First-principles data

| Formula | Symmetry | Case | lab value | Method | Remark | Result |
|---|---|---|---|---|---|---|
| Y$_{2}$InGaO$_{6}$ | R3 | - | - | PBEsol | - | CBM effective mass 0.38 m_0 |
| PtCdPb | Imma | - | - | PET-OMat-S (machine-learned potential) | - | bulk modulus K 66 GPa |
| Ru$_{2}$Ni$_{3}$Zn | P4/mmm | - | - | MACE-MPA-0 (machine-learned potential) | - | V/N 12 A^3/atom |
| cubic perovskite strontium zirconium oxide | - | - | - | PBEsol | without LO-TO splitting | maximum zone-center phonon frequency (no LO-TO splitting) 567 cm-1 |
| Al3AsSb2 | Cm | - | - | PET-OMat-S (machine-learned potential) | - | v$_{L}$ (polycrystal) 4.888 km s⁻¹; speed of sound (shear waves, polycrystal) 2.791 km s⁻¹; Debye temperature derived from elastic moduli 304.6 K |
| Au$_{4}$In$_{3}$Sn | Pmm2 | -1.2% [001] uniaxial strain | - | PBE | - | electronic DOS in a window of about ±0.2 eV centered on the Fermi energy 0.322 states/eV per atom; axial stress under uniaxial loading (tensile positive) -0.568 GPa |
| V$_{2}$Se$_{5}$ | I4/mmm | - | - | PBE | doubtful: it includes the strain energy of another functional's geometry | formation energy -0.2 eV per atom |
| lithium chloride (LiCl) | Fm$\bar{3}$m | at a pressure of 3 GPa | LiCl (Fm-3m) at ambient pressure: volume = 17.00 Å³/atom (diffraction) | rev-vdW-DF2 | - | V/N 15 A^3/atom |